Simulation summary

BaSc<sub>2</sub>NbO<sub>6</sub> [R32] / r2SCAN / density of states at the Fermi level: 0.601 states/eV per atom
CdCeRu<sub>2</sub>O<sub>6</sub> [R32], under 2 GPa pressure / MACE-MPA-0 (machine-learned potential) / volume: 12 Å³/atom
ordered In<sub>0.75</sub>Ga<sub>0.25</sub>N [P3m1], (0001) biaxial strain, ε = +1.5% / PBEsol / volume: 15 Å³/atom
MgLiSn [F-43m], uniaxial strain ∥ [111]: +3% / PBE / density of states within about 0.2 eV of the Fermi level: 0.435 states/eV per atom / mean Fermi velocity: 8.198 10⁵ m/s
BaPbTiO4 [I4mm] / LDA+U / hole mass (harmonic mean over directions): 0.699 m_e
rock-salt HfN / PBEsol / volume: 11 Å³/atom; vs experiment: volume = 11.53 Å³/atom (diffraction)
W<sub>2</sub>Mo<sub>2</sub>SSe<sub>7</sub> [P3m1] / optB88-vdW / hole mass (harmonic mean over directions): 1.043 m_e
InSbNi<sub>2</sub>O<sub>6</sub> [R3], (0001) biaxial strain, ε = -1% / PBEsol / largest spin moment on one atom: 1.378 μB / energy relative to the unstrained cell: 1.942 meV/atom / mean in-plane stress, positive in tension: -2.856 GPa; vs experiment: InSbNi2O6 (R3): ordered moment = 1.89 μB (for Ni, at 1.7 K, by neutron diffraction, on a powder)